DFT results

r2SCAN0 run on beta-H2CdO2 finished: calculated band gap = 4.34 eV; vs measured: H2CdO2 (P-3m1): band gap 4.45 eV (nanostructure, 40 nm, optical absorption)
HSE run on K2Te [Fm-3m], +2% biaxial strain in the (001) plane, other dimensions held finished: calculated band gap = 2.78 eV